CsKH2F4 (space group I422) / RPBE / enthalpy of formation: -2.22 eV atom⁻¹
Sn₂In₂Au (space group Fmm2), (010)-oriented surface, t_film = 4.9 Å / DFT-PBE (remark: doubtful: it includes the strain energy of another functional's geometry) / E_surf: 0.31 J m⁻²
mixed-valence perovskite AuCsBr₃, tellurium incorporated on the bromine sublattice (5-fold site), on 1 of 18 sublattice sites / DFT-HSE06 / theoretical maximum bandgap in the neighbourhood of the Fermi energy: 1.206 eV / theoretical occupied-unoccupied gap: 0.000 eV / total spin moment per cell: 1 Bohr magnetons / maximum local spin moment: 0.394 Bohr magnetons; vs lab value: undoped AuCsBr3 (distorted perovskite, I4/mmm): optical gap = 1.6 eV (optical reflectivity)
ε-Cu3Sn (space group Pmmn), (100) surface, 8.5 Å film / DFT-PBEsol / E_surf: 1.08 J m⁻²
cuprostibite (Cu₂Sb), (001)-oriented surface, t_film = 12.3 Å / DFT (LDA) (remark: doubtful: it includes the strain energy of another functional's geometry) / E_surf: 0.79 J m⁻²
Pb2CGe (space group R3m), (11-20) surface, 6.6 Å film / PET-OMat-S (machine-learned potential) / E_surf: 0.65 J m⁻²
Al₂GaInN₄ (space group P4̄2m), neutral nitrogen self-interstitial, 32-site supercell, all Δμ = 0 relative to the elemental phases / DFT (LDA) / formation enthalpy: 3.58 eV
ZnCdMgTe₃ (space group P3m1), neutral cadmium self-interstitial, simulation box of 24 atoms / DFT-PBE / theoretical maximum bandgap in the neighbourhood of the Fermi energy: 0.213 eV / theoretical occupied-unoccupied gap: 0.036 eV
ZrHfO₄ (space group P2₁), (100)-oriented surface, t_film = 10.1 Å / DFT-PBEsol / theoretical min. direct gap: 3.523 eV
ZnCuMg (space group Imma), cadmium incorporated on the magnesium sublattice, dopant: Cd, 25% / DFT-PBEsol / density of electronic states g(E) within roughly 0.4 eV on either side of the Fermi level: 0.230 states/eV per atom
MgScSe2I (space group I-4m2) / rev-vdW-DF2 / orientationally averaged effective hole mass (harmonic average): 1.206 m₀
clinopyroxene MgGeO₃ / DFT-PBEsol / theoretical band gap: 2.59 eV; vs lab value: MgGeO3 (Pbca): optical gap = 5.68 eV (polycrystal, 295 K, diffuse reflectance)
hcp Ru (space group P63/mmc) / MACE-MPA-0 (machine-learned potential) / V/N: 13.9 Å^3/atom; vs lab value: volume = 13.55 Å³/atom (diffraction)
Si₂SnGe (space group Cm) / DFT-r2SCAN (remark: doubtful: it includes the strain energy of another functional's geometry) / ΔE_mix vs. P63mc SiSn and P63mc SiGe: 17.86 meV per atom
MoSTe (space group R3m), ultrathin sheet, number of layers: 1 / PBE+D3(BJ) / theoretical band gap: 1.16 eV
Ca₃Zn₆As₃Bi₂P (space group P31m) / PET-OMat-S (machine-learned potential) / B0: 48 GPa
pyrite-type NiS₂ (space group Pa3̄), (001)-oriented surface, t_film = 11.0 Å / DFT (LDA) (remark: doubtful: it includes the strain energy of another functional's geometry) / E_surf: 0.52 J m⁻²
C49 TiSi2 (space group Cmcm), neutral H interstitial, 30-atom cell, Si-rich / DFT-r2SCAN (remark: doubtful: it includes the strain energy of another functional's geometry) / formation enthalpy: 1.26 eV
CsCl-type CdSm (space group Pm3̄m) / DFT-PBEsol / enthalpy of formation: -0.35 eV atom⁻¹
In2Al2SbPAs2 (space group Pm) / DFT-PBE / polycrystalline P-wave velocity: 4.615 km/s / aggregate shear-wave velocity VS: 2.609 km/s / elastic Debye temperature θD: 287.7 K
Ti₂ZrHfO₈ (space group I4̄) / DFT-PBE / enthalpy of formation: -3.22 eV atom⁻¹
FeS, ultrathin sheet / DFT (LDA) / work function φ: 5.05 eV
GaAlSb2 (space group R3m), neutral Ga-on-Sb antisite (next to 3 Al and 1 Ga), 28-atom cell / DFT-PBE / total spin moment per cell: 0.048 Bohr magnetons / maximum local spin moment: 0.005 Bohr magnetons
α-Mg / DFT-PBEsol / cell length a: 3.180 angstrom / lattice parameter c: 5.138 angstrom / calculated density: 1.794 g/cm³ / mean distance to the closest neighbouring atom: 3.158 angstrom / smallest interatomic separation: 3.158 angstrom; vs lab value: a = 3.2 Å (hcp), density = 1.7 g/cm³ (hexagonal)